{"formula": "orthorhombic MgAl2TiO6", "sg": "Pna2_1, #33", "xc": "r2SCAN meta-GGA", "cell volume per atom [A^3/atom]": 9.9}
{"formula": "monoclinic Cu2RuTe3", "sg": "Cm, #8", "xc": "r2SCAN+rVV10", "calculated band-gap energy [eV]": 0.00}
{"formula": "TaFe4P2", "sg": "P42/mnm", "xc": "r2SCAN with spin-orbit coupling, self-consistent", "self-consistent r2SCAN magnetocrystalline anisotropy constant K [MJ/m³]": -0.43, "MCA energy per magnetic atom calculated self-consistently with r²SCAN [meV]": -0.056}
{"formula": "orthorhombic lanthanum indium oxide", "sg": "Pnma, #62", "lab value": "volume 13.97 Å³/atom (295 K, diffraction)", "xc": "r2SCAN meta-GGA", "cell volume per atom [A^3/atom]": 15.7}
{"formula": "Ba3Fe4O9", "sg": "Im-3", "xc": "r2SCAN+U", "largest atom-resolved magnetic moment [μB]": 4.02, "saturation magnetization [T]": 0.10, "ferromagnetic stabilization energy relative to the lowest competing magnetic order [meV per magnetic atom]": -253}
{"formula": "monoclinic YNiRuIrPdZn", "sg": "Cm, #8", "xc": "r2SCAN meta-GGA", "enthalpy of formation [eV atom⁻¹]": -0.46}
{"formula": "monoclinic Ag4PtSe3", "sg": "P2_1/c, #14", "case": "compare: mixture", "xc": "RPBE", "volume calculated with the RPBE functional [A^3/atom]": 22.05, "formation energy computed using the RPBE functional [eV atom⁻¹]": -0.093}
{"formula": "orthorhombic RbCeHgO3", "sg": "Imm2, #44", "xc": "r2SCAN meta-GGA", "theoretical density [g/cm³]": 6.90, "E_hull (compound itself excluded from the hull) [meV atom⁻¹]": 55, "atomisation energy per atom [eV atom⁻¹]": 4.57, "DOS(EF) [per eV per atom]": 0.36}
{"formula": "orthorhombic Ba8MgCdSc2Ru2Mo2O24", "sg": "Pmm2, #25", "xc": "r2SCAN+U+rVV10", "bulk elastic modulus [GPa]": 151}
{"formula": "TiVN2", "sg": "Pmmn", "xc": "r2SCAN meta-GGA", "theoretical density [g/cm³]": 5.67, "E_hull (compound itself excluded from the hull) [meV atom⁻¹]": 29, "atomisation energy per atom [eV atom⁻¹]": 6.35, "DOS(EF) [per eV per atom]": 0.14}
{"formula": "CaFe2N3", "sg": "Cmc21", "xc": "r2SCAN meta-GGA", "bulk elastic modulus [GPa]": 134}
{"formula": "monoclinic dinitrogen tetraoxide", "case": "(111)-oriented surface", "xc": "r2SCAN+rVV10", "surface energy [J m⁻²]": 0.14}
{"formula": "orthorhombic PbCuO2", "sg": "Imma, #74", "xc": "r2SCAN meta-GGA", "maximum altermagnetic spin splitting [eV]": 0.21, "avg. altermagnetic splitting ΔE_avg [eV]": 0.040, "altermagnetic (AM) stabilisation energy ΔE = min(E_non-AM) − min(EAM) [meV per magnetic atom]": 13.9}
{"formula": "GeSe", "sg": "Pmn21", "lab value": "GeSe (orthorhombic, Pnma): density 5.6 g/cm³ (298 K)", "xc": "optB86b-vdW", "theoretical density [g/cm³]": 5.55, "E_hull (compound itself excluded from the hull) [meV atom⁻¹]": -89}
{"formula": "orthorhombic SrCaRu2Os2As4", "sg": "C222, #21", "xc": "r2SCAN meta-GGA", "bulk elastic modulus [GPa]": 77}
{"formula": "monoclinic BiRuO4", "sg": "P2/c, #13", "xc": "r2SCAN meta-GGA", "enthalpy of formation [eV atom⁻¹]": -1.17}